Simulation summary

## CuS (P63mc), (0001) plane strained biaxially by +2.4%
PET-OMat-S (machine-learned potential) results
lowest optical phonon at the zone centre (negative if imaginary): 19.10 cm⁻¹

## Pt7Ni (Fm-3m), (001) plane strained biaxially by +2%
r²SCAN results
remark: doubtful
net magnetic moment: 0.42 μB/atom

## Pt3SeS3Te2 (P3m1), (0001) plane strained biaxially by +1.2%
r²SCAN results
computed band gap: 0.00 eV

## Ag2ZnPbTe4 (I-42m)
r²SCAN results
volume: 33.0 Å³/atom

## B1 CdS, +1% strain applied along the [110] axis
N12 results
computed band gap: 0.40 eV
observed: unstrained CdS (P63mc): band gap = 2.42 eV

## K6O2S (P-31m), under an applied pressure of 1.5 GPa
PBEsol results
volume: 27.9 Å³/atom

## LuHfN (P-6m2)
SevenNet-l3i5 (machine-learned potential) results
remark: without LO-TO splitting
highest zone-center phonon frequency: 418 cm-1

## RbScO2 (P63/mmc)
CAM-B3LYP results
remark: without LO-TO splitting
highest zone-center phonon frequency: 624 cm-1

## C54 TiGe2, (001) plane strained biaxially by -1%
PET-MAD-S 1.6 (machine-learned potential) results
energy relative to the unstrained cell: 1.383 meV/atom
mean in-plane stress, positive in tension: -1.381 GPa

## Fr3TeSe (P-6)
PET-MAD-S 1.6 (machine-learned potential) results
remark: doubtful
volume: 46.8 Å³/atom

## InGa3PSb3 (Pmm2)
r2SCAN+rVV10 results
remark: doubtful: it includes the strain energy of another functional's geometry
formation energy: -0.19 eV/atom

## NiRhAl2 (P3m1)
r²SCAN results
resistivity from phonons at 300 K (along c): 29.34 μΩ cm
electrons' mean free path at 300 K: 6.954 nm

## NaAg4Br5 (I4/mmm), (001)-plane biaxial strain: +1.6%, cell clamped out of plane
GFN1-xTB (tight binding) results
energy relative to the unstrained cell: 3.985 meV/atom
mean in-plane stress, positive in tension: 1.522 GPa

## Hg5S4Te (I-4m2)
HSE06 results
remark: doubtful: it includes the strain energy of another functional's geometry
formation energy: -0.23 eV/atom

## BaIrTe (P-6m2)
LDA (VWN) results
density of states within about 0.2 eV of the Fermi level: 0.886 states/eV per atom
Drude plasma energy (mean over directions): 3.846 eV
Drude plasma energy (in the basal plane): 4.625 eV
Drude plasma energy (along c): 1.271 eV
resistivity times mean free path, ρλ (mean over directions): 16.82 10⁻¹⁶ Ω m²
resistivity times mean free path, ρλ (in the basal plane): 12.24 10⁻¹⁶ Ω m²

## Ca2GeO4 (Ama2)
PBEsol results
hole mass (harmonic mean over directions): 1.236 m_e
shear modulus (Hill average): 33.04 GPa
Young's modulus (Hill average): 87.92 GPa
Poisson's ratio (Hill average): 0.330
longitudinal speed of sound in a polycrystal: 5.778 km/s

## Li2BaSnO4 (I-42m)
r²SCAN results
formation energy: -2.21 eV/atom

## In3AlAs4 (Pmm2)
PBEsol results
remark: doubtful: the gap is so narrow that the bands may be crossed or inverted
computed smallest direct gap: 0.106 eV

## Ta5W4 (P-3m1)
PET-MAD-S 1.6 (machine-learned potential) results
remark: without LO-TO splitting
highest zone-center phonon frequency: 161 cm-1

## AgTi4SnC2 (P-6m2)
HSE06 results
density of states within about 0.2 eV of the Fermi level: 0.446 states/eV per atom

## Ta2WO8 (Cm)
MACE-MPA-0 (machine-learned potential) results
remark: doubtful; without LO-TO splitting
highest zone-center phonon frequency: 859 cm-1

## InGa3P4 (P3m1), (10-10) plane strained biaxially by -3.6%
PET-OMat-S (machine-learned potential) results
volume: 21.2 Å³/atom

## SiC (Cmmm), shear strain of +2.25% between the [010] and [100] directions
LDA results
energy relative to the unstrained cell: 0.280 meV/atom
shear stress: 0.301 GPa

## Sr2MnCdO2Se2 (Cm)
HSEsol results
volume: 21.6 Å³/atom